Computed values

When a (001) film of TaNb2 (about 10 Å thick, with Ni for the outermost Nb) is calculated with r2SCAN meta-GGA, the electron work function is 4.65 eV.

When SrRuGa (space group P4/nmm) is calculated with HSE06 hybrid DFT (remark: doubtful: it includes the strain energy of another functional's geometry), the formation enthalpy is -0.36 eV per atom.

When CoSe2 (space group C2/m) is calculated with DFT-LDA, the theoretical E_gap is 0.00 eV. Measurements on CoSe2 (pyrite, Pa-3) find a band gap of 0 eV (a metal, no gap).

We ran DFT (PBEsol) on VCo₃Ni₂ (space group C2/m) (remark: doubtful) and found that its formation enthalpy is -0.10 eV per atom.

When the Mg₃Ir₂Cu (100) surface (space group Cmmm) (film 4.3 angstroms in thickness) is calculated with DFT (PBEsol), the surface energy γ is 1.34 J/m^2.

When the RuO₂ (001) surface (space group C2/m) (film 10.8 angstroms in thickness) is calculated with HSE03, the theoretical E_gap is 0.00 eV. In experiments on bulk RuO2 (P42/mnm), the band gap is 0 eV (a metal, no gap).

When In₈GaSi (space group P1) is calculated with HISS, the atomic volume is 24.7 Å3/atom.

When MgHg₃STe₃ (space group Pm) is calculated with MACE-MPA-0 (machine-learned potential), the Debye temperature (elastic) is 152.0 K.

We ran HSE06 hybrid DFT on the ScAgSe₂ (101̄0) surface (space group P3̄m1) (film 6.7 angstroms in thickness) and found that its ionisation energy is 6.06 eV.

We ran MACE-MPA-0 (machine-learned potential) on PdNiZnIn (space group F4̄3m) (remark: without LO-TO splitting) and found that its top zone-centre optical mode is 171 cm^-1.

When the neutral arsenic vacancy (V_As) (site 4 of 7) in Al₆BAs₇ (space group R3m) (cell size N_atoms = 56) is calculated with r2SCAN+D4 (remark: doubtful), the net μ_spin per cell is 1 μB.

We ran HSE06 hybrid DFT on a neutral O vacancy in GaPOS3 (space group P1) (36-atom cell) and found that its theoretical largest gap near E_F is 3.346 eV and its theoretical E_gap (HOMO-LUMO) is 3.346 eV.